With r2SCAN, we obtain for Cd₄SSeTe₂ (space group R3m) ((0001) biaxial strain, ε = +0.5%) a volume of 31.2 Å³ per atom.
With r2SCAN, we obtain for gamma-Sr₂GeSe₄ ((001) biaxial strain, ε = -2.25%) a volume of 28.6 Å³ per atom. Experiment gives unstrained Sr2GeSe4 (Ama2) a volume of 28.70 Å³/atom (diffraction).